DFT results

* CuTe2I (space group P21/c): r²SCAN+D4 mean atomic volume 31.9 Å3/atom; vs experiment: volume 30.99 Å³/atom (diffraction)